DFT results

PBE gives Ga2Al3BN6 in P3m1 a formation energy of -0.84 eV per atom.
revTPSS predicts that Mn3Sn in P63/mmc (spins alternating (0001) planes) has a density of states within about 0.2 eV of the Fermi level of 0.602 states/eV per atom, a largest spin moment on one atom of 2.015 μB and an energy relative to the ferromagnetic start of -30.54 meV per Mn atom. When Mn3Sn (P63/mmc) is measured, the ordered moment is 3 μB (for Mn, by neutron diffraction).
PET-OMat-S (machine-learned potential) gives Ru3Co2Ni3 in P-4m2 a volume of 12.0 Å³ per atom.
LDA gives Ge11Sn3 in Cm (remark: doubtful: it includes the strain energy of another functional's geometry) a formation energy of 0.03 eV per atom.
PBE gives Co3PtSi4 in R3 a lattice constant a of 6.413 Å, a lattice constant c of 7.958 Å, a density of 8.509 g/cm³ and a mean distance to the nearest neighbour of 2.364 Å.
PBE gives Sn2SSe3 in P-3m1 (uniaxial strain ∥ [1-100]: -1%) a calculated band gap of 0.48 eV.
r2SCAN gives HfZr2N3 in P-3m1 a density of states within about 0.2 eV of the Fermi level of 0.300 states/eV per atom.
PET-OMat-S (machine-learned potential) predicts that Co3Ni2Si10 in Immm (+1.2% shear strain between [001] and [100]) has an energy relative to the unstrained cell of 0.220 meV/atom and a shear stress of 0.447 GPa.
r2SCAN gives Na4Br3Cl in Pm-3m a volume of 25.2 Å³ per atom.
GFN1-xTB (tight binding) gives SnSiGe2 in P-4m2 (+1.5% biaxial strain in the (100) plane) a volume of 25.7 Å³ per atom.
r2SCAN predicts that Hg in P6/mmm (-0.8% uniaxial strain along [0001]) has a mean transverse strain of 0.196 %.
r2SCAN+rVV10 gives Al3B4N7 in Cm an electron effective mass of 0.46 electron masses.
PET-OMat-S (machine-learned potential) predicts that Ba2TiSnO6 in Amm2 (uniaxial strain ∥ [100]: +1.6%) has an energy relative to the unstrained cell of 2.087 meV/atom and a uniaxial stress, positive in tension of 2.887 GPa.
rigid-ion Morse (force field) gives rutile SnO2 in P42/mnm (+1.6% biaxial strain in the (001) plane, other dimensions held) a lowest optical phonon at the zone centre (negative if imaginary) of 167.3 cm⁻¹.
GW (G₀W₀@PBE) predicts that AuBiNF in P3m1 has a calculated smallest direct gap of 1.218 eV.
HSE06 predicts that NdOCl in Cmme has a magnetic moment of 0.00 μB per atom.